Simulation summary

Crystal & Symmetry & Case & Theory & Result & lab value \\
\hline
alpha-Ti & - & - & PBEsol & isotropically averaged Drude plasma energy 3.949 eV; intraband plasma energy for polarisation parallel to the basal plane 3.913 eV; intraband plasma energy for polarisation parallel to the c axis 4.019 eV; direction-averaged ρλ 11.34 10⁻¹⁶ Ω m²; basal-plane resistivity scaling figure of merit (ρ_0λ) 12.35 10⁻¹⁶ Ω m²; bulk resistivity × MFP, c direction 9.743 10⁻¹⁶ Ω m² & plasma energy 2.52 eV (Drude fit by eye to infrared optical constants) \\
TiAl & No. 187 & m/n superlattice, m = 1, n = 1 & revPBE & isotropically averaged Drude plasma energy 4.686 eV; intraband plasma energy for polarisation parallel to the basal plane 5.144 eV; intraband plasma energy for polarisation parallel to the c axis 3.599 eV; direction-averaged ρλ 7.813 10⁻¹⁶ Ω m²; basal-plane resistivity scaling figure of merit (ρ_0λ) 6.634 10⁻¹⁶ Ω m²; bulk resistivity × MFP, c direction 12.12 10⁻¹⁶ Ω m² & - \\
fcc Pt & - & - & PBE & isotropically averaged Drude plasma energy 8.482 eV; direction-averaged ρλ 3.591 10⁻¹⁶ Ω m² & plasma energy 5.15 eV (fcc, optical) \\
CdAg & No. 164 & m/n superlattice, m = 2, n = 2 & PBE & isotropically averaged Drude plasma energy 7.773 eV; intraband plasma energy for polarisation parallel to the basal plane 7.744 eV; intraband plasma energy for polarisation parallel to the c axis 7.829 eV; direction-averaged ρλ 10.41 10⁻¹⁶ Ω m²; basal-plane resistivity scaling figure of merit (ρ_0λ) 10.15 10⁻¹⁶ Ω m²; bulk resistivity × MFP, c direction 10.98 10⁻¹⁶ Ω m² & - \\
face-centered cubic Pb & - & - & LDA & isotropically averaged Drude plasma energy 9.703 eV; direction-averaged ρλ 7.900 10⁻¹⁶ Ω m² & plasma energy 7.36 eV (from a Drude fit to permittivity) \\
fcc Ir & - & - & rSCAN & isotropically averaged Drude plasma energy 10.68 eV; direction-averaged ρλ 3.736 10⁻¹⁶ Ω m² & Ir (Fm-3m): product of resistivity and mean free path 3.8 10⁻¹⁶ Ω m² (film, 295 K, by Fuchs' model, Fuchs-Sondheimer fit of resistivity against thickness) \\
AgPt & No. 123 & m/n superlattice, m = 1, n = 1 & PBEsol & isotropically averaged Drude plasma energy 6.916 eV; intraband plasma energy for polarisation parallel to the basal plane 7.644 eV; intraband plasma energy for polarisation parallel to the c axis 5.161 eV; direction-averaged ρλ 8.242 10⁻¹⁶ Ω m²; basal-plane resistivity scaling figure of merit (ρ_0λ) 6.686 10⁻¹⁶ Ω m²; bulk resistivity × MFP, c direction 15.42 10⁻¹⁶ Ω m² & - \\
Pd & Fm-3m & - & PBEsol & isotropically averaged Drude plasma energy 7.482 eV; direction-averaged ρλ 4.038 10⁻¹⁶ Ω m² & plasma energy 5.5 eV \\
PdPt & No. 123 & m/n superlattice, m = 3, n = 3 & PBEsol & isotropically averaged Drude plasma energy 6.918 eV; intraband plasma energy for polarisation parallel to the basal plane 7.222 eV; intraband plasma energy for polarisation parallel to the c axis 6.266 eV; direction-averaged ρλ 4.575 10⁻¹⁶ Ω m²; basal-plane resistivity scaling figure of merit (ρ_0λ) 4.102 10⁻¹⁶ Ω m²; bulk resistivity × MFP, c direction 5.945 10⁻¹⁶ Ω m² & - \\